Simulation summary

formula & space group & method & remark & atomic volume [Å3/atom] & measured \\
\hline
orthorhombic osmium diboride & Pmmn, #59 & PBE0 & - & 9.0 & volume = 9.18 Å³/atom (diffraction) \\
iron trigallide & P4$_{2}$/mnm, #136 & BEEF-vdW & - & 16.4 & volume = 16.12 Å³/atom (diffraction) \\
cubic lutetium dihydride & - & DFT-PBE & - & 10.5 & volume = 10.62 Å³/atom (diffraction) \\
B1 zirconium mononitride & - & HSEsol & - & 11.7 & volume = 11.99 Å³/atom (diffraction) \\
antimony selenoiodide & Pnma, #62 & AM05 & it relaxed far from the starting structure & 34.8 & volume = 31.15 Å³/atom (diffraction) \\
B$_{3}$Ni$_{4}$ & Pnma, #62 & LAK & - & 8.5 & volume = 8.36 Å³/atom (diffraction) \\
α-cadmium sulphate & Pmn2$_{1}$, #31 & rVV10 & - & 12.5 & volume = 12.12 Å³/atom (diffraction) \\
CsCl-type TlI & Pm-3m & r2SCAN+D4 & - & 38.3 & volume = 36.99 Å³/atom (diffraction) \\
seligmannite AsCuPbS$_{3}$ & - & RPBE & - & 25.8 & volume = 22.49 Å³/atom (diffraction) \\
B1 lead(II) selenide & - & vdW-DF3-opt2 & - & 29.1 & volume = 28.67 Å³/atom (298 K, diffraction) \\
Ba$_{2}$O$_{11}$Te$_{2}$V$_{2}$ & P2$_{1}$/m, #11 & rVV10 & - & 16.5 & volume = 16.18 Å³/atom (293 K, diffraction) \\
catangasite & P321, #150 & MS2 & - & 12.3 & volume = 12.34 Å³/atom (293 K, diffraction) \\
HoPO4 & I41/amd & B3LYP & - & 12.1 & volume = 11.86 Å³/atom (diffraction) \\
B2 AlPd & - & DFT-r2SCAN & - & 14.2 & - \\
cyanospinel potassium zinc cyanide & - & RPBE & - & 24.9 & volume = 22.41 Å³/atom (diffraction) \\
disodium octaborate & P2$_{1}$/c, #14 & SCAN & - & 10.3 & volume = 10.70 Å³/atom (diffraction) \\
I$_{5}$LaO$_{16}$V & P2$_{1}$/c, #14 & DFT-PBE & - & 16.2 & volume = 15.52 Å³/atom (293 K, diffraction) \\
fluorite-type AuGa$_{2}$ & - & HSE06+D3 & - & 18.0 & volume = 18.57 Å³/atom (diffraction) \\
Br$_{6}$TeTl$_{2}$ & P4/mnc, #128 & DFT (LDA) & - & 29.8 & volume = 33.10 Å³/atom (diffraction) \\
pyrite iron(II) disulfide & - & vdW-DF3-opt2 & - & 13.0 & volume = 13.24 Å³/atom (diffraction) \\
AgRb$_{2}$S$_{4}$V & Fddd, #70 & DFT-r2SCAN & - & 28.6 & volume = 28.16 Å³/atom (diffraction) \\
chromium(III) oxychloride & Pmmn, #59 & PBE+U & - & 18.5 & - \\
antifluorite potassium telluride & - & vdW-DF-cx & - & 45.0 & volume = 45.15 Å³/atom (diffraction) \\
VMoO5 & P4/n & HSEsol & - & 13.5 & volume = 13.30 Å³/atom (diffraction) \\